With HSE06, we obtain for TaCo (Cmcm) a density of states within about 0.4 eV of the Fermi level of 0.646 states/eV per atom.

Calculations on alpha-ZrNCl with GW (G0W0@r²SCAN) yield a calculated band gap of 2.94 eV. Experiment gives ZrNCl (R-3m) a band gap of 2.5 eV.

With HSEsol, we obtain for Sr2CaRuO6 (Fm-3m) (remark: not the ground state) a density of states within about 0.4 eV of the Fermi level of 0.259 states/eV per atom, a spin polarisation near the Fermi level of 99.69 % and a largest spin moment on one atom of 1.255 μB.

Calculations on Bi substituting for Zr in BaZrO3 (Imma) (1 in 8) with BLYP (remark: doubtful: it includes the strain energy of another functional's geometry) yield a substitution energy of 8.63 eV.

With r2SCAN, we obtain for the (100) surface of CoPt2 (I4/mmm) (4.0 Å film) a surface energy of 2.17 J/m².

Calculations on a neutral missing selenium atom (V_Se) (site 3 of 8) in Cd5Zn3Se8 (P3m1) (48-site supercell) with HSE06 yield a mean outward shift of the defect site's first shell of neighbours of 0.021 Å and a largest shift of a host atom of 0.835 Å.

Calculations on neutral antisite germanium on the zinc sublattice (Ge_Zn) (site 1 of 2) in Zn3GeSb4 (I-42m) (32-atom simulation cell, with respect to the elemental phases) with r²SCAN+SOC (remark: doubtful: it includes the strain energy of another functional's geometry) yield a formation energy of -0.36 eV.

With r2SCAN, we obtain for a (001) slab of AgSnMnTe3 (slab thickness of about 9 Å, indexed in the ordered cell, Te atoms nearest the surface replaced with Se) a net magnetic moment of 0.67 μB per atom.

Calculations on a nanosheet of NbTi2SnS8 (C2) (layer number N = 1) with HSE06+D3(BJ) yield a density of states within about 0.2 eV of the Fermi level of 0.261 states/eV per atom.

Calculations on Au substituting for Zn (site 5 of 5) in CdZn5Se4Te2 (Cm) (1 in 15) with PBEsol yield a substitution energy of 1.83 eV.

Calculations on nitrogen on the oxygen site (N_O) (next to 1 V) in CaV2O5 (Pmmn) (sublattice concentration 1/20) with r²SCAN+rVV10 (remark: not the ground state) yield a substitution energy of 3.25 eV.

Calculations on a (001) slab of HfNb2Ge (slab thickness of about 8 Å, indexed in the ordered cell, Nb atoms nearest the surface replaced with V) with BEEF-vdW yield a density of states within about 0.2 eV of the Fermi level of 1.036 states/eV per atom.